DFT results

EV93 gives K2MnCl4Br2 (I4/mmm) (+2.4% biaxial strain parallel to (001), zero out-of-plane strain) a largest on-site spin moment of 3.028 μB.
PET-MAD-S 1.6 (machine-learned potential) gives ZnS (P3m1) (+2% biaxial strain parallel to (10-10), zero out-of-plane strain) a lowest Γ-point phonon frequency excluding acoustic modes (imaginary reported as negative) of 27.26 1/cm.
PBEsol predicts that Gd3GaO (Pm-3m) (-1.2% uniaxial strain along [001]) (remark: not the ground state; without LO-TO splitting) has a highest phonon wavenumber at q = 0 (without LO–TO splitting) of 445 1/cm.
Experimentally, MoSe2 (R3m) has an optical gap of 1.54 eV (nanostructure, 1 layer, photoluminescence). optB86b-vdW gives 3R-MoSe2 (uniaxial strain ε = +1.5% along [1-100]) a calculated bandgap energy of 0.81 eV.
LDA predicts that TiAu2 (I4/mmm) (-2.4% (100) biaxial strain) has a density of states within about 0.2 eV of the Fermi energy of 0.667 states/eV per atom, an average Fermi velocity of 1.876 10⁵ m/s, a degree of spin polarisation around EF of 13.30 % and a largest on-site spin moment of 0.177 μB.
r2SCAN+SOC predicts that IrCu (P4mm) has a volume of 13.0 Å3/atom.
SevenNet-0 (machine-learned potential) predicts that Ta6PtSn (Pm-3) has a Voigt–Reuss–Hill shear modulus of 52.15 GPa, a VRH Young's modulus of 144.2 GPa, an elastic modulus C11 of 281.4 GPa, an elastic modulus C12 of 166.4 GPa, an elastic modulus C44 of 48.86 GPa and a Poisson's ratio (Voigt–Reuss–Hill average) of 0.383.
HSE06+D3(BJ) gives HfMoS4 (R3m) a formation energy per atom of -1.26 eV/atom.